{"formula": "CuSO4", "sg": "P-1", "lab value": "CuSO4 (Pnma): ordered moment = 1 μB (powder, for Cu, neutron diffraction)", "xc": "r2SCAN meta-GGA", "largest atomic moment [μB]": 0.71, "magnetisation [T]": 0.00, "lead of parallel spins over the best other order [meV per magnetic atom]": -8}
{"formula": "intermetallic Co5Ga3", "sg": "Immm", "xc": "r2SCAN meta-GGA", "remark": "the magnetic order is undecided", "largest atomic moment [μB]": 1.94, "magnetisation [T]": 0.65, "size of the spin polarisation at Fermi level [%]": 52, "lead of parallel spins over the best other order [meV per magnetic atom]": -2}